## wolframite-type scandium niobate, +2% biaxial strain in the (001) plane
GW (G0W0 from PBE) results
calculated energy gap: 5.14 eV
lab value: unstrained ScNbO4 (monoclinic wolframite-type, P2/c): band gap = 4.8 eV (powder, UV-vis diffuse reflectance)

## ordered Ge0.5Sn0.5O2 (F-43m, cubic)
MACE-MPA-0 (machine-learned potential) results
formation energy: -1.51 eV per atom

## VNiSi (F-43m, cubic)
PET-OMat-S (machine-learned potential) results
remark: without LO-TO splitting
top zone-centre optical mode: 335 cm^-1

## Hg2Bi (P6/mmm)
DFT (LDA) results
average Fermi velocity: 9.019 10⁵ m/s

## TaW5 (Cmmm, orthorhombic)
SevenNet-l3i5 (machine-learned potential) results
B0: 306 GPa

## HfZrGe2O8 (P2, monoclinic), +0.5% biaxial strain in the (100) plane
DFT (PBEsol) results
calculated minimum direct band gap: 3.617 eV

## BiSbSe2Te, 2D sheet, +1% biaxial strain in its plane
DFT (r2SCAN) results
strain energy Es: 1.607 meV per atom
mean normal membrane stress (tension positive): 0.832 N/m

## Ni3Ag3Sn2 (Pm, monoclinic)
DFT (r2SCAN) results
remark: doubtful: it includes the strain energy of another functional's geometry
formation energy: 0.07 eV per atom